Calculated properties

PbZnSSe (space group R3m) | DFT (PBEsol) | atomic volume: 28 Å³/atom
orthorhombic AlGaNAs (space group Pmc21) | DFT (PBE) | atomic volume: 16 Å³/atom
β-manganese pyrovanadate (space group C2/m), +3% biaxial strain in the (100) plane | DFT (PBE) | atomic volume: 13 Å³/atom; vs lab value: unstrained Mn2V2O7 (C2/m): volume = 12.85 Å³/atom (diffraction)
cubic perovskite sodium niobate | DFT (PBEsol) | atomic volume: 12 Å³/atom; vs lab value: volume = 12.24 Å³/atom (diffraction)
trigonal ZnMg2O3 (space group P-3m1) | r2SCAN meta-GGA | atomic volume: 9 Å³/atom
trigonal NiFe2Mn (space group P3m1) | DFT (PBE) (remark: doubtful) | atomic volume: 11 Å³/atom
hcp Rh (space group P63/mmc), -0.5% uniaxial strain along [0001] | PET-OMAD-S (machine-learned potential) | atomic volume: 13 Å³/atom; vs lab value: unstrained Rh (Fm-3m): volume = 13.75 Å³/atom (diffraction)
orthorhombic Co11Rh (space group Pmm2) | DFT (PBEsol) | atomic volume: 11 Å³/atom
hexagonal tin (space group P63/mmc) | DFT (PBE) | atomic volume: 37 Å³/atom; vs lab value: Sn (I41/amd): volume = 27.06 Å³/atom (298 K, diffraction)
ilmenite-type MnNiO3 | DFT (PBEsol) | atomic volume: 9 Å³/atom
β-silicon tetrabromide | PET-MAD-S 1.6+D3(BJ) (machine-learned potential) | atomic volume: 33 Å³/atom; vs lab value: volume = 33.91 Å³/atom (147 K, diffraction)
fcc Ir (space group Fm-3m) | DFT (PBEsol) | atomic volume: 14 Å³/atom; vs lab value: volume = 14.15 Å³/atom (diffraction)
hexagonal WNbSe4 (space group P-6m2), -1.2% biaxial strain in the (0001) plane | GFN1-xTB (tight binding) | atomic volume: 18 Å³/atom
monoclinic PtSnS4 (space group P2/m) | rev-vdW-DF2 | atomic volume: 21 Å³/atom
cubic InPdCd2 (space group F-43m) | MACE-MPA-0 (machine-learned potential) | atomic volume: 20 Å³/atom
Ru2Ni (space group P4/nmm), +1% biaxial strain in the (100) plane | DFT (PBEsol) | atomic volume: 13 Å³/atom
tetragonal Ga3Co (space group P42/mnm), -2% uniaxial strain along [100] | DFT (PBE) | atomic volume: 16 Å³/atom; vs lab value: unstrained Ga3Co (P42/mnm): volume = 15.64 Å³/atom (diffraction)
orthorhombic BeHg4Te5 (space group Imm2) | vdW-DF-cx | atomic volume: 32 Å³/atom
BiSbTe3 (space group R3m), -1.5% uniaxial strain along [11-20] | SevenNet-0+D3(BJ) (machine-learned potential) | atomic volume: 32 Å³/atom
cubic Mn3Ga (space group Fm-3m), -0.5% biaxial strain in the (001) plane | DFT (PBE) (remark: not the ground state) | atomic volume: 12 Å³/atom
trigonal Ge2SbGaTe5 (space group P3m1), +1.5% biaxial strain in the (0001) plane | DFT-LDA | atomic volume: 27 Å³/atom
Mg4Zn3O7 (space group R-3m) | r2SCAN meta-GGA | atomic volume: 9 Å³/atom
tetragonal lithium hydroxide (space group P4/nmm), -0.8% uniaxial strain along [110] | PBEsol+D3(BJ)-ATM | atomic volume: 8 Å³/atom; vs lab value: unstrained LiOH (P4/nmm): volume = 9.08 Å³/atom (diffraction)
tetragonal Ru2CeSi2 (space group I4/mmm), -0.5% biaxial strain in the (001) plane | SevenNet-0 (machine-learned potential) | atomic volume: 17 Å³/atom; vs lab value: unstrained Ru2CeSi2 (I4/mmm): volume = 17.15 Å³/atom (diffraction)
TiGeO4 (space group P-4m2) | rev-vdW-DF2 | atomic volume: 10 Å³/atom
ilmenite-type MnSnO3 (space group R-3) | SevenNet-0 (machine-learned potential) | atomic volume: 13 Å³/atom; vs lab value: volume = 12.02 Å³/atom (diffraction)
orthorhombic calcium carbonate (space group Pnma), +1.6% biaxial strain in the (001) plane | r2SCAN meta-GGA | atomic volume: 13 Å³/atom; vs lab value: unstrained CaCO3 (Pnma): volume = 12.52 Å³/atom (diffraction)
orthorhombic WThB4 (space group Cmmm) | SevenNet-0 (machine-learned potential) | atomic volume: 11 Å³/atom
SbGaSe2Te (space group Cm) | PBE+D3(BJ) | atomic volume: 25 Å³/atom
cubic ZnCd3S4 (space group P-43m), at 6 GPa | PET-MAD-S 1.6 (machine-learned potential) | atomic volume: 22 Å³/atom
monoclinic HfSi3O8 (space group C2) | DFT (PBE) | atomic volume: 17 Å³/atom
LiPt7 (space group Fm-3m) | GFN1-xTB (tight binding) | atomic volume: 16 Å³/atom; vs lab value: volume = 14.41 Å³/atom (diffraction)